Computed values

[vdW-DF-cx] manganese chloride (MnCl2) (space group C2/m, monoclinic), +2% uniaxial strain along [100]: magnetization M = 0.00 Bohr magnetons per atom
[PBE] Fe-Pt-Co compound Fe6PtCo (space group P4/mmm, tetragonal), -3% biaxial strain in the (110) plane: magnetization M = 2.29 Bohr magnetons per atom
[LDA] Ni-Pd compound NiPd (space group P-3m1, trigonal): magnetization M = 0.43 Bohr magnetons per atom
[mBJ] bismuth aluminum iron oxide (Bi2AlFeO6) (space group R3, rhombohedral), +3% uniaxial strain along [0001], other dimensions held (remark: not the ground state): magnetization M = 0.50 Bohr magnetons per atom
[PBE] perovskite YCrO3, spins alternating (110) planes: magnetization M = 0.00 Bohr magnetons per atom
[WC] Nb-Ni-Zn compound NbNi9Zn2 (space group P4/mmm, tetragonal): magnetization M = 0.15 Bohr magnetons per atom
[PBE] MnGe4Se2Te3 (space group I4mm, tetragonal), +2% uniaxial strain along [001] (remark: doubtful): magnetization M = 0.49 Bohr magnetons per atom
[PBEsol] hafnium zirconium chromium nitride (Hf2ZrCr2N5) (space group R3m, rhombohedral): magnetization M = 0.47 Bohr magnetons per atom
[LDA] TiVO3 (space group R3c) (remark: not the ground state): magnetization M = 0.24 Bohr magnetons per atom
[PBE] Co-Pt compound CoPt (space group Pm-3m, cubic): magnetization M = 1.16 Bohr magnetons per atom [lab value: CoPt (tetragonal, P4/mmm): saturation moment per atom 1.18 μB (low temperature)]
[PBEsol] Ni-Fe compound NiFe (space group Pm-3m, cubic): magnetization M = 1.73 Bohr magnetons per atom [lab value: NiFe (alloy, Fm-3m): saturation moment per atom 1.64 μB (magnetic induction)]
[PBE+U] FeTlOF3 (space group P21, monoclinic): magnetization M = 0.00 Bohr magnetons per atom
[PBEsol] chromium manganese selenide (CrMn2Se3) (space group C2/m, monoclinic): magnetization M = 0.15 Bohr magnetons per atom
[r²SCAN] NaFe4Sb12 skutterudite: magnetization M = 0.18 Bohr magnetons per atom
[PBEsol] MoCo2 (space group P63/mmc), on the lattice of TaCo2 (remark: doubtful): magnetization M = 0.72 Bohr magnetons per atom
[LDA] MoReTe4 (space group P-6m2), at 3 GPa (remark: doubtful): magnetization M = 0.00 Bohr magnetons per atom
[PBE] BiFeO2S (space group P4mm), +1.5% uniaxial strain along [110]: magnetization M = 0.00 Bohr magnetons per atom
[PBE] Be12V (space group I4/mmm): magnetization M = 0.04 Bohr magnetons per atom
[r²SCAN] corundum V2O3 (space group R-3c): magnetization M = 0.51 Bohr magnetons per atom
[LDA] W-Mo-Co compound WMoCo2 (space group Cmmm, orthorhombic), on the lattice of TaMoCo2: magnetization M = 0.00 Bohr magnetons per atom
[PBEsol] titanium vanadium oxide (Ti5VO10) (space group Amm2, orthorhombic): magnetization M = 0.29 Bohr magnetons per atom
[PBEsol] Fe2Pt3Co3 (space group P4mm), +2.4% biaxial strain in the (001) plane: magnetization M = 1.47 Bohr magnetons per atom
[PBE+U] Rb3PtVO4 (space group Cmcm): magnetization M = 0.00 Bohr magnetons per atom
[PBE] Mn-Rh-Ni-Sn compound MnRhNiSn (space group F-43m, cubic), +3% biaxial strain in the (111) plane: magnetization M = 1.08 Bohr magnetons per atom [lab value: unstrained MnRhNiSn (L2_1 Heusler, Fm-3m): saturation moment per atom 1.01 μB]